formula & symmetry & method & volume per atom [Å3/atom] & observed \\
\hline
ordered Cd$_{0.75}$Hg$_{0.25}$Te & Pm-3m & PET-OMat-S (machine-learned potential) & 28.9 & - \\
intermetallic TiPt & R-3m & SevenNet-l3i5 (machine-learned potential) & 15.6 & TiPt (Pm-3m): volume = 16.26 Å³/atom (diffraction) \\